crystal	space group	case	functional	remark	result	experimental value
HgSb2S4	C2/m	-	PET-OMat-S+D3(BJ) (machine-learned potential)	without LO-TO splitting	top zone-centre optical mode 347 cm-1	-
Ti2AlC	R3m	-	SCAN	-	N(E) within ~0.2 eV of E_F 0.334 states/eV per atom; average v_F 4.369 10⁵ m/s	-
TiZrHfSeS5	No. 8	-	rVV10	doubtful: the cell and its end members may not have kept one structure	mixing energy relative to HfZrTiS6 and HfZrTiSe6 in the Cm structure 1.545 meV atom⁻¹	-
ordered MgSe0.5Te0.5	No. 160	-	WC	doubtful: it includes the strain energy of another functional's geometry	relative energy E_rel (reference: P3m1 structure) 4.71 meV atom⁻¹	-
Sr5BaS2Se4	No. 8	-	Hartree-Fock	doubtful: it includes the strain energy of another functional's geometry	mixing energy relative to Ba3SSe2 and Sr3SSe2 in the P-3m1 structure 10.06 meV atom⁻¹	-
Ru2TaNbN4	P3m1	-	WC	-	N(E) within ~0.2 eV of E_F 0.476 states/eV per atom	-
Mg3Rb2SiAs4	No. 21	-	PBEsol	-	E_f -0.54 eV/atom	-
Ir3WO8	No. 148	-	PBEsol	-	calculated bandgap energy 0.00 eV	-
ordered Ta1.5Nb2.5Au	No. 38	-	PET-MAD-S 1.6 (machine-learned potential)	-	softest optical mode frequency at q = 0 (negative if unstable) 25.39 cm-1	-
BaYZn2Ge2	P-3m1	on the lattice of BaCaZn2Ge2	r2SCAN	-	phonon-limited basal-plane resistivity at 300 K 77.17 μΩ cm; ρ_ph(300 K) along c 474.4 μΩ cm; EPC constant λ 0.752; electron MFP at 300 K 2.178 nm	-
Cu4SSeTe2	No. 156	+1% biaxial strain in the (10-10) plane	HSE06	-	N(E) within ~0.2 eV of E_F 0.519 states/eV per atom; energy relative to the unstrained structure -0.356 meV atom⁻¹; mean in-plane stress (negative in compression) -0.340 GPa	-
Ga2AlB2As5	R3m	-	PET-OMat-S (machine-learned potential)	-	bulk modulus 78 GPa	-
HfRb2Br6	No. 87	-	GW (G0W0 from HSE06)	-	calculated bandgap energy 5.84 eV	-
In2MgS4	No. 111	-	BLYP	-	bulk modulus 32 GPa	-
IrBi2	No. 225	-	LDA	-	single-crystal elastic constant C44 26.85 GPa; Poisson's ratio (Voigt–Reuss–Hill average) 0.360; longitudinal wave speed c_L in a polycrystal 3.460 km s⁻¹; aggregate shear-wave velocity V_S 1.618 km s⁻¹; Debye temperature from elastic constants 188.3 K	-
Y4HfZrZn6	C2/m	-	SevenNet-l3i5 (machine-learned potential)	-	E_f -0.30 eV/atom	-
ordered Sn0.25Si0.75O2	No. 65	on the lattice of GeSi3O8	evGW0@r²SCAN	-	calculated bandgap energy 7.79 eV	-
Sr2N2Cl	C2/c	-1% biaxial strain in the (001) plane	r2SCAN	-	N(E) within ~0.2 eV of E_F 0.426 states/eV per atom; energy relative to the unstrained structure 1.179 meV atom⁻¹; mean in-plane stress (negative in compression) -0.943 GPa	-
SiP	No. 166	+1% biaxial strain in the (0001) plane	r²SCAN+rVV10	-	calculated lowest direct band-gap energy E_dir 2.166 eV	unstrained SiP (Cmc21): band gap = 1.71 eV
TcRbF6	No. 225	+3% biaxial strain in the (110) plane	PET-OMat-S (machine-learned potential)	-	softest optical mode frequency at q = 0 (negative if unstable) 34.09 cm-1	-
AlBP2	No. 160	at 4.5 GPa	PBEsol on HSE06 bands+SOC	doubtful	electron mobility averaged over all directions at 300 K 561.2 cm2/V·s; basal-plane component of the electron mobility tensor at 300 K 476.6 cm2/V·s; electron mobility along the c axis at 300 K 730.3 cm2/V·s; direction-averaged hole drift mobility at 300 K 338.1 cm2/V·s; basal-plane μ_p at 300 K 454.7 cm2/V·s; hole mobility μ_h along [001] at 300 K 105.0 cm2/V·s	-
ZnCuLa2	No. 160	-	rev-vdW-DF2	-	N(E) within ~0.2 eV of E_F 1.084 states/eV per atom; average v_F 2.824 10⁵ m/s	-
Pt3Ti2ZrSi3	No. 156	-2% biaxial strain in the (0001) plane	PBEsol	-	calculated bandgap energy 0.95 eV	-
ordered Mo1.5W0.5N	No. 25	-	LDA	-	N(E) within ~0.2 eV of E_F 0.375 states/eV per atom	-